crystal, symmetry, case, method, volume [A^3/atom], measured
monoclinic AgAu3Pd6Sn2, "Cm, No. 8", -, HISS, 16.5, -
L12 Ir3Ti, -, +2% (001) biaxial strain, HSE06, 14.4, unstrained Ir3Ti (Pm-3m): volume = 14.21 Å³/atom (diffraction)
GaAl3N4, P-43m, +1.5% biaxial strain in the (111) plane, PET-OMAD-S+D3(BJ) (machine-learned potential), 10.8, -
tetragonal AsNbP, "P4/nmm, No. 129", -, PET-OMat-S (machine-learned potential), 16.3, -
tetragonal NbRh, "P4/mmm, No. 123", +1.6% (100) biaxial strain, BEEF-vdW, 16.3, unstrained NbRh (P4/mmm): volume = 15.38 Å³/atom (diffraction)
orthorhombic Br2Cl2Li2Mg, "Cmmm, No. 65", -, WC, 21.2, -
L12 Fe3Ga, -, -, optB86b-vdW, 11.9, volume = 12.67 Å³/atom (diffraction)
orthorhombic AgSnY2, "Amm2, No. 38", -, HSE06, 26.8, -